compound, symmetry, case, method, result, observed
CsHgBr3, Pm-3m, -3% uniaxial strain along [111], PET-MAD-S 1.6 (machine-learned potential), cell volume per atom 34.6 Å3/atom, unstrained CsHgBr3 (Pm-3m): volume = 38.42 Å³/atom (diffraction)
GaCdInO₄, R3m, pressure: 7.5 GPa, hybrid DFT (HSE06), calculated Eg 2.41 eV, -
WMoS2Se2, P-6m2, +1% uniaxial strain along [1-100], DFT (LDA), cell volume per atom 18.4 Å3/atom, -
HfZrSi₄N₆, P3m1, -, rSCAN, DOS within ~0.4 eV of EF 0.085 states/eV per atom, -